formula & space group & system & method & result & experimental value \\
\hline
Fe3GeS4O & P-6m2 & - & PBE & unit-cell edge length a 7.038 Å; length of lattice vector c 3.575 Å; calculated density 4.162 g cm⁻³; nearest-neighbor distance averaged over all atoms 2.223 Å; distance from sulfur to the closest atom in its first coordination shell 2.298 Å; distance from S to its farthest first-shell neighbor 2.484 Å & - \\
PtNiSi2 & P21 & +1% biaxial strain in the (001) plane & PBEsol & unit-cell edge length a 5.854 Å; length of lattice vector b 5.444 Å; length of lattice vector c 6.781 Å; calculated density 9.527 g cm⁻³; nearest-neighbor distance averaged over all atoms 2.341 Å; distance from platinum to the closest atom in its first coordination shell 2.398 Å & - \\
PtS₂ & P3̄m1 & biaxially strained by +2% in the (0001) plane & PBE+D3(BJ) & unit-cell edge length a 3.650 Å; length of lattice vector c 4.531 Å; calculated density 8.230 g cm⁻³; nearest-neighbor distance averaged over all atoms 2.409 Å; distance from platinum to the closest atom in its first coordination shell 2.409 Å; distance from Pt to its farthest first-shell neighbor 2.409 Å & unstrained PtS2 (Cd(OH)2 type, P-3m1): a = 3.543, c = 5.039 Å (293 K, X-ray powder diffraction); unstrained PtS2 (P-3m1): density = 7.66 g/cm³ (298 K) \\
LaAgOS & P3m1 & at 0.5 GPa & PBEsol & unit-cell edge length a 4.128 Å; length of lattice vector c 5.769 Å; calculated density 5.751 g cm⁻³; nearest-neighbor distance averaged over all atoms 2.389 Å; distance from silver to the closest atom in its first coordination shell 2.395 Å; distance from Ag to its farthest first-shell neighbor 2.656 Å & LaAgOS (P4/nmm) at ambient pressure: density = 6.3 g/cm³ (directly measured, not from X-ray cell, measured density) \\
hexagonal perovskite RbNiCl₃ & - & - & PBE & unit-cell edge length a 7.106 Å; length of lattice vector c 5.970 Å; calculated density 3.187 g cm⁻³; nearest-neighbor distance averaged over all atoms 2.641 Å & a = 6.955, c = 5.906 Å (diffraction) \\
GeBiSbSe₄ & I4̄m2 & under 1.5 GPa pressure & PBEsol & unit-cell edge length a 5.668 Å; length of lattice vector c 11.17 Å; calculated density 6.655 g cm⁻³; nearest-neighbor distance averaged over all atoms 2.776 Å; distance from selenium to the closest atom in its first coordination shell 2.698 Å; distance from Se to its farthest first-shell neighbor 2.888 Å & - \\
Zr₂VN₃ & C2/m & biaxially strained by +2% in the (001) plane & PBEsol & unit-cell edge length a 13.56 Å; length of lattice vector b 3.214 Å; length of lattice vector c 3.207 Å; calculated density 6.730 g cm⁻³; nearest-neighbor distance averaged over all atoms 2.131 Å; distance from nitrogen to the closest atom in its first coordination shell 2.110 Å & - \\
PdTa₂S₂Se₄ & C2/m & biaxially strained by +2% in the (010) plane & PBE+D3(BJ) & unit-cell edge length a 12.30 Å; length of lattice vector b 3.299 Å; length of lattice vector c 10.60 Å; calculated density 7.361 g cm⁻³; nearest-neighbor distance averaged over all atoms 2.478 Å; distance from tantalum to the closest atom in its first coordination shell 2.479 Å & - \\
In₂Ga₆Se₅S₃ & P3m1 & biaxially strained by -0.75% in the (0001) plane & r2SCAN+D3(BJ) & unit-cell edge length a 3.719 Å; calculated density 4.882 g cm⁻³; nearest-neighbor distance averaged over all atoms 2.449 Å; distance from gallium to the closest atom in its first coordination shell 2.370 Å; distance from Ga to its farthest first-shell neighbor 2.610 Å; perpendicular strain ε_⊥ along the (0001) normal 0.374 % & - \\
ScAgCoF₆ & P321 & - & PBE+U & unit-cell edge length a 9.390 Å; length of lattice vector c 4.995 Å & - \\
V₂SSe₃ & P3m1 & biaxially strained by +2% in the (0001) plane & PBE+D3(BJ) & unit-cell edge length a 3.320 Å; length of lattice vector c 11.99 Å; calculated density 5.379 g cm⁻³; nearest-neighbor distance averaged over all atoms 2.452 Å; distance from vanadium to the closest atom in its first coordination shell 2.366 Å; distance from V to its farthest first-shell neighbor 2.514 Å & - \\
TiMoCoAu & P4mm & +1.6% biaxial strain in the (001) plane & PBE & unit-cell edge length a 3.217 Å; length of lattice vector c 5.883 Å; calculated density 10.90 g cm⁻³; nearest-neighbor distance averaged over all atoms 2.638 Å; distance from gold to the closest atom in its first coordination shell 2.738 Å; distance from Au to its farthest first-shell neighbor 3.217 Å & - \\
W₃CrN₄ & C2/m & under 10 GPa pressure & PBEsol & unit-cell edge length a 4.816 Å; length of lattice vector b 2.778 Å; length of lattice vector c 11.07 Å; calculated density 14.79 g cm⁻³; nearest-neighbor distance averaged over all atoms 2.102 Å; average W-site bond length (6 nearest neighbors) 2.151 Å & - \\
Ta₃CN₂ & C2/m & ε_[100] = +1%, uniaxial & r2SCAN & unit-cell edge length a 10.18 Å; length of lattice vector b 4.367 Å; length of lattice vector c 6.279 Å; calculated density 14.74 g cm⁻³; nearest-neighbor distance averaged over all atoms 2.179 Å; distance from tantalum to the closest atom in its first coordination shell 2.158 Å & - \\
CuAg₂TeS₃I & Cm & - & PBE & unit-cell edge length a 8.990 Å; length of lattice vector b 7.619 Å; length of lattice vector c 5.945 Å; calculated density 5.155 g cm⁻³; nearest-neighbor distance averaged over all atoms 2.445 Å; β (conventional cell) 94.62 degrees & - \\
Cs₂PbSnBr₆ & P4/mmm & biaxially strained by +2.4% in the (110) plane & PBE & unit-cell edge length a 5.970 Å; length of lattice vector c 12.20 Å; calculated density 4.095 g cm⁻³; nearest-neighbor distance averaged over all atoms 3.217 Å; distance from cesium to the closest atom in its first coordination shell 4.124 Å; distance from Cs to its farthest first-shell neighbor 4.317 Å & - \\
Nb₂WMo₂ & C2/m & - & PBEsol & unit-cell edge length a 13.14 Å; length of lattice vector b 4.489 Å; length of lattice vector c 2.768 Å; calculated density 11.54 g cm⁻³; nearest-neighbor distance averaged over all atoms 2.719 Å; β (conventional cell) 98.09 degrees & - \\
SnGe₂Se₃ & P3̄m1 & biaxially strained by -0.5% in the (0001) plane & PBE & unit-cell edge length a 4.073 Å; length of lattice vector c 10.11 Å; calculated density 5.727 g cm⁻³; nearest-neighbor distance averaged over all atoms 2.870 Å; distance from tin to the closest atom in its first coordination shell 2.992 Å; distance from Sn to its farthest first-shell neighbor 2.992 Å & - \\
SiGe & P3m1 & under 2 GPa pressure & PBEsol & unit-cell edge length a 3.883 Å; length of lattice vector c 12.82 Å; calculated density 3.994 g cm⁻³; nearest-neighbor distance averaged over all atoms 2.374 Å; distance from germanium to the closest atom in its first coordination shell 2.383 Å; distance from Ge to its farthest first-shell neighbor 2.443 Å & - \\
In6PAs3Sb2 & P3m1 & -1.2% biaxial strain in the (0001) plane & PBE & unit-cell edge length a 4.015 Å; length of lattice vector c 21.35 Å; calculated density 6.619 g cm⁻³; nearest-neighbor distance averaged over all atoms 2.851 Å; perpendicular strain ε_⊥ along the (0001) normal 1.394 % & - \\
SrNi₂Ag₃ & P6/mmm & biaxially strained by -0.5% in the (0001) plane & PBEsol & unit-cell edge length a 5.425 Å; length of lattice vector c 4.197 Å; calculated density 8.207 g cm⁻³; nearest-neighbor distance averaged over all atoms 2.704 Å; distance from strontium to the closest atom in its first coordination shell 3.132 Å; distance from Sr to its farthest first-shell neighbor 3.429 Å & - \\
rhombohedral MoS₂ & - & biaxially strained by -0.75% in the (0001) plane & PBE+D3(BJ) & unit-cell edge length a 3.128 Å; length of lattice vector c 18.03 Å; calculated density 5.218 g cm⁻³; nearest-neighbor distance averaged over all atoms 2.394 Å; distance from molybdenum to the closest atom in its first coordination shell 2.393 Å; distance from Mo to its farthest first-shell neighbor 2.394 Å & unstrained MoS2 (3-layer polytype, R3m): a = 3.17, c = 18.38 Å; unstrained MoS2 (3R, R3m): density = 5.0098 g/cm³ (single crystal) \\
LiMg₁₄BiO₁₆ & P4/mmm & - & PBEsol & unit-cell edge length a 8.583 Å; length of lattice vector c 4.316 Å; calculated density 4.241 g cm⁻³; nearest-neighbor distance averaged over all atoms 2.054 Å; distance from lithium to the closest atom in its first coordination shell 2.158 Å; distance from Li to its farthest first-shell neighbor 2.196 Å & - \\
Sb₂B₃N₅ & R3m & - & PBEsol & unit-cell edge length a 2.838 Å; length of lattice vector c 40.62 Å; calculated density 6.083 g cm⁻³; nearest-neighbor distance averaged over all atoms 1.723 Å; distance from antimony to the closest atom in its first coordination shell 2.100 Å; distance from Sb to its farthest first-shell neighbor 2.383 Å & - \\
Cs₂Sn₄Cl₅Br₅ & Cm & ε_[100] = -1.2%, uniaxial & PBE & unit-cell edge length a 11.93 Å; length of lattice vector b 15.83 Å; length of lattice vector c 8.477 Å; calculated density 3.834 g cm⁻³; nearest-neighbor distance averaged over all atoms 2.830 Å; distance from cesium to the closest atom in its first coordination shell 3.701 Å & - \\
Ni₅Cu₃In₄ & P3m1 & ε_[0001] = +1%, uniaxial & PBEsol & unit-cell edge length a 4.229 Å; length of lattice vector c 10.68 Å; calculated density 9.473 g cm⁻³; nearest-neighbor distance averaged over all atoms 2.569 Å; distance from nickel to the closest atom in its first coordination shell 2.545 Å; distance from Ni to its farthest first-shell neighbor 3.074 Å & - \\
InGaS2 & P-6m2 & -1.5% uniaxial strain along [0001] & PBE+D3(BJ) & unit-cell edge length a 3.734 Å; length of lattice vector c 15.60 Å; calculated density 4.383 g cm⁻³; nearest-neighbor distance averaged over all atoms 2.440 Å; distance from sulfur to the closest atom in its first coordination shell 2.382 Å; distance from S to its farthest first-shell neighbor 2.499 Å & - \\
SnGe₃ & P3̄m1 & - & PBEsol & unit-cell edge length a 4.162 Å; length of lattice vector c 13.69 Å; calculated density 5.443 g cm⁻³; nearest-neighbor distance averaged over all atoms 2.500 Å; distance from germanium to the closest atom in its first coordination shell 2.459 Å; distance from Ge to its farthest first-shell neighbor 2.593 Å & - \\
RuIr3Ni2Si3 & P3m1 & - & r2SCAN & unit-cell edge length a 3.851 Å; length of lattice vector c 9.976 Å; calculated density 11.40 g cm⁻³; nearest-neighbor distance averaged over all atoms 2.357 Å; distance from silicon to the closest atom in its first coordination shell 2.261 Å; distance from Si to its farthest first-shell neighbor 2.645 Å & - \\
WMoS₂Se₂ & Pm & - & PBE+D3(BJ) & unit-cell edge length a 5.576 Å; length of lattice vector b 3.219 Å; length of lattice vector c 6.431 Å; calculated density 7.542 g cm⁻³; nearest-neighbor distance averaged over all atoms 2.445 Å; β (conventional cell) 106.8 degrees & - \\
Bi₄S₃Se₃ & - & two-dimensional crystal & PBE & unit-cell edge length a 4.116 Å; length of lattice vector b 7.121 Å; nearest-neighbor distance averaged over all atoms 2.826 Å; out-of-plane distance between the outermost atoms 7.115 Å & - \\
ScBi2FeO6 & R3 & - & PBEsol & unit-cell edge length a 5.644 Å; length of lattice vector c 14.07 Å; calculated density 7.891 g cm⁻³; nearest-neighbor distance averaged over all atoms 2.060 Å; distance from bismuth to the closest atom in its first coordination shell 2.289 Å; distance from Bi to its farthest first-shell neighbor 2.484 Å & - \\